First-principles data

DFT-PBEsol run on ordered PtGe0.125Si0.875 (space group Pm, No. 6) finished: a = 5.937 Å, b = 3.615 Å, lattice parameter c = 11.23 Å, density ρ = 12.61 g/cm^3, avg. NN distance r_NN = 2.425 Å, lattice angle β of the conventional cell = 90.10 °
DFT-PBE run on MnS (space group R-3m, No. 166) finished: a = 3.642 Å, lattice parameter c = 8.819 Å, density ρ = 4.277 g/cm^3, avg. NN distance r_NN = 2.566 Å, min. Mn–1NN distance = 2.566 Å, longest Mn–X distance (X = first-shell neighbor) = 2.566 Å [experiment: MnS (cubic): density 3.99 g/cm³ (298 K)]
DFT-PBE run on CaFe2Ag3Al6 (space group P6/mmm, No. 191) finished: a = 9.064 Å, lattice parameter c = 2.866 Å
DFT-PBEsol run on TiSSe, sheet finished: a = 3.409 Å, avg. NN distance r_NN = 2.441 Å, thickness d from the bottommost to the topmost atom = 2.973 Å
DFT-PBEsol run on TaCu (space group C2/m, No. 12), [100] axis strained uniaxially by -1% finished: a = 12.36 Å, b = 4.164 Å, lattice parameter c = 6.668 Å, density ρ = 13.58 g/cm^3, avg. NN distance r_NN = 2.490 Å, min. Ta–1NN distance = 2.506 Å
PBE+D3(BJ) run on In3GaTeSe3 (space group P3m1, No. 156), [1-100] axis strained uniaxially by -3.6% finished: a = 3.947 Å, lattice parameter c = 16.75 Å, density ρ = 5.593 g/cm^3, avg. NN distance r_NN = 2.628 Å, min. In–1NN distance = 2.618 Å, longest In–X distance (X = first-shell neighbor) = 2.799 Å
DFT (LDA) run on In4SbAs3 (space group P-43m) finished: a = 6.135 Å, density ρ = 5.795 g/cm^3, avg. NN distance r_NN = 2.643 Å
PBE+U run on Sr2Cr2Ti4O13 (space group C2/m, No. 12) finished: a = 14.90 Å, b = 3.871 Å, lattice parameter c = 9.285 Å, lattice angle β of the conventional cell = 98.80 °
DFT-PBEsol run on BaSrZn2O2S2 (space group Amm2, No. 38), -0.75% (001) biaxial strain finished: a = 5.907 Å, b = 3.823 Å, lattice parameter c = 12.64 Å, density ρ = 5.256 g/cm^3, avg. NN distance r_NN = 2.241 Å, min. O–1NN distance = 1.966 Å
DFT (LDA) run on FeNiB2 (space group Pmn2_1, No. 31), +2% (001) biaxial strain finished: a = 3.114 Å, b = 5.154 Å, lattice parameter c = 3.842 Å, density ρ = 7.334 g/cm^3, avg. NN distance r_NN = 1.949 Å, min. B–1NN distance = 1.859 Å
DFT-PBEsol run on Si2GeN4 (space group P1, No. 1), [010] axis strained uniaxially by +0.5% finished: a = 5.730 Å, b = 7.938 Å, lattice parameter c = 7.932 Å, density ρ = 3.930 g/cm^3, avg. NN distance r_NN = 1.748 Å, min. N–1NN distance = 1.707 Å
DFT-PBE run on IrAl5Cu (space group P-6m2, No. 187), +1.5% (0001) biaxial strain finished: a = 2.921 Å, lattice parameter c = 29.36 Å, density ρ = 5.983 g/cm^3, avg. NN distance r_NN = 2.640 Å, min. Al–1NN distance = 2.584 Å, longest Al–X distance (X = first-shell neighbor) = 2.921 Å
DFT-PBEsol run on ZrCl, 2D sheet finished: a = 3.391 Å, avg. NN distance r_NN = 2.606 Å, thickness d from the bottommost to the topmost atom = 5.816 Å, min. Cl–1NN distance = 2.606 Å, longest Cl–X distance (X = first-shell neighbor) = 2.606 Å
DFT-PBE run on DyCo6In6 (space group P6/mmm, No. 191) finished: a = 5.309 Å, lattice parameter c = 9.053 Å
DFT-PBEsol run on ordered Mg0.75Cd0.25O (space group Pm-3m, No. 221), at 6 GPa finished: a = 4.343 Å, density ρ = 5.053 g/cm^3, avg. NN distance r_NN = 2.172 Å, min. Mg–1NN distance = 2.172 Å, longest Mg–X distance (X = first-shell neighbor) = 2.172 Å, (V − V_0)/V_0 = -3.526 %
DFT-PBE run on CoIr2NiSi4 (space group Pm, No. 6), -0.5% (001) biaxial strain finished: a = 5.279 Å, b = 3.307 Å, lattice parameter c = 6.113 Å, density ρ = 9.559 g/cm^3, avg. NN distance r_NN = 2.350 Å, min. Si–1NN distance = 2.312 Å
DFT-PBEsol run on HfO2 (space group Pca21), -0.8% uniaxial strain along [010] finished: a = 5.219 Å, b = 4.958 Å, lattice parameter c = 5.031 Å, density ρ = 10.74 g/cm^3, avg. NN distance r_NN = 2.049 Å, min. Hf–1NN distance = 2.020 Å [experiment: unstrained HfO2 (phase not stated): density 10.108 g/cm³ (X-ray diffraction)]
DFT-PBEsol run on Lu2RhCoC2 (space group Pmmm, No. 47), -0.75% (100) biaxial strain finished: a = 3.564 Å, b = 3.744 Å, lattice parameter c = 6.387 Å, density ρ = 10.44 g/cm^3, avg. NN distance r_NN = 2.023 Å, min. Lu–1NN distance = 2.414 Å
DFT-PBEsol run on LiNbO3-type ZnSnO3 (space group R3c) finished: a = 5.286 Å, lattice parameter c = 14.03 Å, density ρ = 6.812 g/cm^3, avg. NN distance r_NN = 2.010 Å [experiment: a = 5.262, c = 14.003 Å (powder)]
DFT-PBE run on ZrTi2N3 (space group Immm, No. 71) finished: a = 3.093 Å, b = 4.390 Å, lattice parameter c = 9.287 Å, density ρ = 6.031 g/cm^3, avg. NN distance r_NN = 2.141 Å, min. Zr–1NN distance = 2.195 Å
DFT-PBEsol run on In4PAs2Sb (space group Pm, No. 6), +0.75% (001) biaxial strain finished: a = 7.585 Å, b = 4.373 Å, lattice parameter c = 7.514 Å, density ρ = 5.390 g/cm^3, avg. NN distance r_NN = 2.627 Å, min. P–1NN distance = 2.557 Å
DFT-r2SCAN run on MoTaSi2 (space group Pmm2, No. 25), at 2.5 GPa finished: a = 4.545 Å, b = 7.585 Å, lattice parameter c = 6.819 Å, density ρ = 9.411 g/cm^3, avg. NN distance r_NN = 2.519 Å
DFT-PBE run on Au5Bi (space group R32), -0.8% uniaxial strain along [1-100] finished: a = 5.458 Å, lattice parameter c = 13.89 Å, density ρ = 16.46 g/cm^3, avg. NN distance r_NN = 2.902 Å, min. Au–1NN distance = 2.881 Å, longest Au–X distance (X = first-shell neighbor) = 3.337 Å
DFT-PBEsol run on HgInGaTe4 (space group C2, No. 5) finished: a = 8.654 Å, b = 12.14 Å, lattice parameter c = 6.120 Å, density ρ = 6.536 g/cm^3, avg. NN distance r_NN = 2.689 Å
PBE+U run on CsGdCdTe3 (space group Cmcm) finished: a = 4.584 Å, b = 17.36 Å, lattice parameter c = 11.98 Å [experiment: a = 4.512, b = 16.783, c = 11.818 Å (293 K, diffraction, on the paper's own axes)]
DFT-PBE run on Na4AgCl5 (space group Immm, No. 71), [010] axis strained uniaxially by -1% finished: a = 4.032 Å, b = 5.607 Å, lattice parameter c = 20.03 Å, density ρ = 2.766 g/cm^3, avg. NN distance r_NN = 2.803 Å, min. Na–1NN distance = 2.803 Å
r2SCAN+rVV10 run on Ga2NBr (space group P-6m2, No. 187) finished: a = 3.277 Å, lattice parameter c = 18.11 Å, density ρ = 4.601 g/cm^3, avg. NN distance r_NN = 2.268 Å
DFT-PBE run on Au2CuSn3 (space group P-3m1, No. 164) finished: a = 4.340 Å, lattice parameter c = 16.39 Å, density ρ = 10.11 g/cm^3, avg. NN distance r_NN = 2.755 Å
DFT-PBEsol run on ScSbSe2Te, 2D sheet finished: a = 3.994 Å, avg. NN distance r_NN = 2.784 Å, thickness d from the bottommost to the topmost atom = 6.615 Å
DFT-r2SCAN run on AgIn (space group P3m1) finished: a = 3.220 Å, lattice parameter c = 18.67 Å, density ρ = 8.825 g/cm^3, avg. NN distance r_NN = 2.936 Å, min. In–1NN distance = 2.955 Å, longest In–X distance (X = first-shell neighbor) = 3.238 Å
DFT-PBEsol run on GeSn2N4 (space group P21/m), -2% uniaxial strain along [001] finished: a = 8.547 Å, b = 3.318 Å, lattice parameter c = 8.434 Å, density ρ = 5.771 g/cm^3, avg. NN distance r_NN = 1.920 Å, min. N–1NN distance = 1.827 Å
DFT-PBE run on TiFeCoPt (space group P4mm, No. 99) finished: a = 3.136 Å, lattice parameter c = 5.539 Å, density ρ = 10.90 g/cm^3, avg. NN distance r_NN = 2.524 Å